Computed values

Mn4Pd4Ge (I4/mmm), on the lattice of Ag4Pd4Ge | PBEsol+DMFT | largest long-lived d-shell local moment in the paramagnetic state: 3.904 μ_B | largest instantaneous d-electron local moment: 3.992 μ_B
VTaCSe2 (P3m1) | r²SCAN+D3(BJ) | a-axis length: 3.224 Å | lattice parameter c: 8.870 Å | ρ_calc: 8.355 g cm⁻³ | nearest-neighbor distance averaged over all atoms: 2.310 Å | shortest Se–X distance (X in the first shell): 2.501 Å | longest Se bond length in the first coordination shell: 2.594 Å
GeS2 (I-42d) | TM | computed minimum direct band gap: 2.950 eV
Hf3N4 (C2/m), -0.75% biaxial strain in the (001) plane | GGA-PBEsol | cell volume per atom: 12.8 Å³/atom; vs experiment: unstrained Hf3N4 (I-43d): volume = 10.75 Å³/atom (diffraction)
rocksalt ZnO (Fm-3m), under uniaxial strain of -1% in the [001] direction | r²SCAN50 | cell volume per atom: 9.3 Å³/atom; vs experiment: unstrained ZnO (P63mc): volume = 11.90 Å³/atom (293 K, diffraction)
Be2TeS (P2/m) | HSE06+D3 | maximum zone-centre phonon frequency ω_max of the modelled cell: 622.9 cm-1 | mixing enthalpy with respect to R-3m BeTe and R-3m BeS: 40.88 meV atom⁻¹
Rb2BaCd2O4 (C2/m) | HSE06 hybrid DFT | computed minimum direct band gap: 2.740 eV
Sn3MgO4 (Amm2), [010]–[100] shear strain: +4.5% | DFT-LDA | softest optical mode frequency at q = 0 (negative if unstable): 73.77 cm-1
CsMg3ZnPAs2 (Pmm2) | GGA-PBEsol (remark: doubtful: the cell is unstable against strain in DFT) | G_Hill: 18.11 GPa | modulus of elasticity (Hill average): 45.71 GPa | ν (Hill average): 0.262 | longitudinal wave speed c_L in a polycrystal: 3.838 km s⁻¹ | polycrystalline transverse sound velocity: 2.181 km s⁻¹ | Θ_D (elastic): 248.1 K
HfZr2S2Se2Te2 (Cm), (001) biaxial strain, ε = -1.2% | r²SCAN+D3(BJ) | cell volume per atom: 26.4 Å³/atom
BiInS2 (R3m) | GGA-PBEsol (remark: doubtful) | lattice parameter c: 22.39 Å
BaZrO3 (I4/mcm) | r²SCAN+D3(BJ)-ATM | ε(0): 49.8; vs experiment: BaZrO3 (cubic perovskite, Pm-3m): static permittivity = 43
SiRu2O6 (P-31m) | PBEsol+DMFT | largest long-lived d-shell local moment in the paramagnetic state: 0.570 μ_B | largest instantaneous d-electron local moment: 1.651 μ_B | quasiparticle mass enhancement factor m*/m_b: 1.558
GeSi8C (R3m), (10-10) biaxial strain, ε = +1.5% | GGA-PBEsol | cell volume per atom: 18.6 Å³/atom
K2CaIBr3 (Cm) | r2SCAN meta-GGA | enthalpy of formation: -2.15 eV per atom
InAl2P2N (I-4m2) | r2SCAN meta-GGA | computed minimum direct band gap: 0.692 eV
Pb4Cd2Se5Te (P-3m1) | PET-MAD-S 1.6 (machine-learned potential) | cell volume per atom: 28.2 Å³/atom
MgV2O6 (C2/m) | GGA-PBEsol (remark: without LO-TO splitting) | highest-frequency Γ mode without LO–TO splitting: 1002 cm-1; vs experiment: highest zone-centre phonon = 925 cm⁻¹ (powder, Raman)
Ni2AgGa2 (P-3m1), fixed Pt2AgGa2 cell | r2SCAN meta-GGA | density of states within about 0.2 eV of the Fermi energy: 0.538 states/eV per atom
AlBN2 (P3m1), [11-20]–[1-100] shear strain: +2.25% | GGA-PBEsol | computed minimum direct band gap: 4.919 eV
HfTaZn (Ima2) | DFT-LDA | density of states within about 0.2 eV of the Fermi energy: 0.665 states/eV per atom
Zn2Hg2STe3 (R3m) | Stillinger-Weber (force field) | G_Hill: 18.15 GPa | modulus of elasticity (Hill average): 48.72 GPa | C11: 74.44 GPa | C12: 38.46 GPa | C13: 38.14 GPa | C33: 84.76 GPa
ScLaAgCu (F-43m) | PET-OMat-S (machine-learned potential) | enthalpy of formation: -0.15 eV per atom
Ba3SrNb2O9 (P-3m1) | evGW0@r²SCAN | computed minimum direct band gap: 4.954 eV
Na2SnGeCl6 (R3) | r2SCAN meta-GGA (remark: doubtful: two programs disagree under PBEsol) | lattice parameter c: 19.66 Å
Ge3C (P3m1) | TM | density of states within about 0.2 eV of the Fermi energy: 0.193 states/eV per atom | mean Fermi velocity ⟨v_F⟩: 4.864 10⁵ m/s
CaZn2O3 (P31m) | PET-OMAD-S (machine-learned potential) | cell volume per atom: 13.4 Å³/atom
TaRu5 (P4/mmm) | WC | density of states within about 0.2 eV of the Fermi energy: 0.989 states/eV per atom
InGa6P7 (R3m) | GGA-PBEsol | C13: 40.06 GPa | C33: 168.2 GPa | C44: 42.75 GPa | ν (Hill average): 0.251 | calculated Vickers hardness (empirical relation): 7.334 GPa | longitudinal wave speed c_L in a polycrystal: 5.847 km s⁻¹
GaAl3P2As2 (Amm2) | HSE06 hybrid DFT | computed minimum direct band gap: 2.167 eV
ZnCdSn2P3Sb (P1), fixed MgZnSn2P3Sb cell | HSE06 hybrid DFT | computed E_g: 0.95 eV
In2ZrBr6 (P-3m1) | HSE06 hybrid DFT | computed E_g: 2.87 eV